First-principles data

formula & space group & case & experiment & method & remark & formation enthalpy [eV atom⁻¹] \\
\hline
SnVGe$_2$ & P-4m2 & - & - & PBEsol & - & 0.56 \\
Cd2SeTe & Pmn21 & - & - & PBEsol & - & -0.45 \\
NaCuH$_2$O$_2$ & Pccm & - & - & PBE+D3(BJ) & doubtful: it relaxed to a cell whose proportions differ from the given one's by over 8% & -0.90 \\
Li2RbSb & Fm-3m, #225 & - & - & r2SCAN & - & -0.54 \\
AuBiS2 & P3m1 & - & - & r2SCAN & doubtful: it includes the strain energy of another functional's geometry & 0.03 \\
ordered Ga$_{2.5}$In$_{0.5}$N$_2$As & P3m1 & - & - & PET-MAD-S 1.6 (machine-learned potential) & - & -0.26 \\
Ba$_2$Zr$_2$N$_3$F$_3$ & P-4m2 & - & - & PBE & - & -2.26 \\
Al$_2$NP & P3m1 & - & - & r2SCAN & - & -0.84 \\
ordered Hf$_{0.5}$Ti$_{0.5}$O$_2$ & P2$_1$2$_1$2 & - & HfTiO4 (orthorhombic alpha-PbO2 type, disordered, Pbcn): formation enthalpy = -2034 kJ/mol, or -3.513 eV/atom (powder, 298 K, oxide-melt solution calorimetry with tabulated oxide enthalpies) & PW91 & - & -3.36 \\
FeSb$_3$ & Im-3 & - & - & PET-OMat-S (machine-learned potential) & - & -0.02 \\
B$_6$N$_5$P & P-6m2 & - & - & SevenNet-l3i5 (machine-learned potential) & doubtful: it includes the strain energy of another functional's geometry & -0.48 \\
Sr2CdReO6 & Fm-3m & - & - & PBEsol & - & -2.23 \\
ordered Hg$_{0.25}$Zn$_{0.75}$S$_{0.5}$Te$_{0.5}$ & P3m1 & - & - & PBEsol+D3 & doubtful: it includes the strain energy of another functional's geometry & -0.41 \\
W$_7$Co & Im-3m & - & - & PET-OMat-S (machine-learned potential) & - & 0.12 \\
TaMo$_3$SeTe$_7$ & P3m1 & - & - & LDA & doubtful: it includes the strain energy of another functional's geometry & -0.29 \\
GeScBiTe4 & Cccm & - & - & PET-OMat-S (machine-learned potential) & - & -0.43 \\
SrNbSbS$_6$ & P312 & - & - & LDA & - & -0.91 \\
MgCoO$_2$ & R-3m & - & - & PBEsol & - & -1.72 \\
SnSi$_2$ & P3m1 & - & - & PET-OMAD-S (machine-learned potential) & - & 0.13 \\
CrNbC & P2/m & - & - & LDA & - & -0.29 \\
CoNiGeSi & Pm & - & - & RPBE & - & -0.29 \\
Ca$_3$Ag$_3$AsP$_2$ & P-6 & - & - & r²SCAN+rVV10 & doubtful: it includes the strain energy of another functional's geometry & -0.88 \\
AgAl & Cmmm & - & - & LAK & doubtful: it includes the strain energy of another functional's geometry & 0.14 \\
MgZn$_2$O$_3$ & Cm & Cm ordered phase, 44% dissimilar pairs & - & PBEsol & - & -1.86 \\
MgPt & R-3m & - & MgPt (P213): formation enthalpy = -157 kJ/mol (give or take 0.022, at 298 K, by solution calorimetry) & PBE & - & -0.49 \\
ScAlO3 & R3 & R3 order with 50% unlike pairs & - & SevenNet-0 (machine-learned potential) & - & -3.25 \\
Zn$_2$Cd$_3$Sn$_3$O$_8$ & P4mm & - & - & PBE+D3(BJ) & - & -0.98 \\
Na$_2$TiMn$_3$O$_8$ & Cc & - & - & PBE+U & - & -2.22 \\
FePt & R-3m & - & FePt (P4/mmm): formation enthalpy = -46 kJ/mol (high-temperature direct synthesis calorimetry) & PBEsol & - & -0.10 \\
Ga$_6$TeSe$_2$S$_3$ & Cm & - & - & SevenNet-l3i5+D3(BJ) (machine-learned potential) & - & -0.58 \\
ScCu$_2$InO$_4$ & C2/m & - & - & optB86b-vdW & doubtful: it includes the strain energy of another functional's geometry & -1.89 \\
ordered GeS$_{0.5}$Se$_{0.25}$Te$_{0.25}$ & Pmmm & - & - & PET-OMAD-S (machine-learned potential) & - & -0.16 \\